DFT results

We ran SevenNet-0 (machine-learned potential) on cubic AlSb (+1.5% biaxial strain in the (001) plane) and found that its volume per atom is 30.6 Å3/atom. In experiments on unstrained AlSb (F-43m), the volume is 28.86 Å³/atom (diffraction). When tetragonal perovskite SrNbO3 in I4/mcm, tetragonal is calculated with PET-OMat-S (machine-learned potential), the volume per atom is 13.6 Å3/atom. Experimentally, SrNbO3 (Pnma) has a volume of 13.07 Å³/atom (diffraction). When CoPd3GeSi3 in Pm, monoclinic (at 2 GPa) is calculated with GGA-PBE, the volume per atom is 14.4 Å3/atom. We ran MACE-MPA-0 (machine-learned potential) on wurtzite HgTe (started as wurtzite) and found that its volume per atom is 37.1 Å3/atom. When HgTe (F-43m) is measured, the volume is 33.85 Å³/atom (diffraction). When La2CH2 in I-4m2, tetragonal (at 8 GPa) is calculated with r²SCAN, the volume per atom is 21.0 Å3/atom. When Ba3GeO4 in Pm-3m, cubic is calculated with MACE-MPA-0 (machine-learned potential), the volume per atom is 19.9 Å3/atom. We ran r2SCAN+D3(BJ) on NbWMoS6 in Cm, monoclinic (-3% biaxial strain in the (010) plane) and found that its volume per atom is 17.3 Å3/atom. We ran rev-vdW-DF2 on Ga3AlB2N6 in Cm and found that its volume per atom is 10.2 Å3/atom. We ran PET-OMat-S (machine-learned potential) on SnGeSb2TeSe4 in Cm, monoclinic and found that its volume per atom is 29.5 Å3/atom. When Hf3WSi2 in C2, monoclinic is calculated with GGA-PBE, the volume per atom is 17.5 Å3/atom. When ZrVN2 in P-6m2, hexagonal is calculated with GGA-PBE, the volume per atom is 10.4 Å3/atom. When TiMoSi4 in F222, orthorhombic is calculated with MACE-MPA-0 (machine-learned potential), the volume per atom is 13.7 Å3/atom. We ran optB88-vdW on ordered HgSe0.8Te0.2 in I-4m2, tetragonal (+1.5% uniaxial strain along [100]) and found that its volume per atom is 32.5 Å3/atom. When FePt2Ni in Pmmm is calculated with PET-OMat-S (machine-learned potential), the volume per atom is 13.2 Å3/atom. When ordered IrGe0.125Si0.875 in R3, rhombohedral is calculated with GGA-PBE, the volume per atom is 13.7 Å3/atom. When MnFeNi2 in Pmmm, orthorhombic (-2% biaxial strain in the (001) plane) is calculated with PET-OMat-S (machine-learned potential) (remark: doubtful: it relaxed to a cell whose proportions differ from the given one's by over 8%), the volume per atom is 11.5 Å3/atom.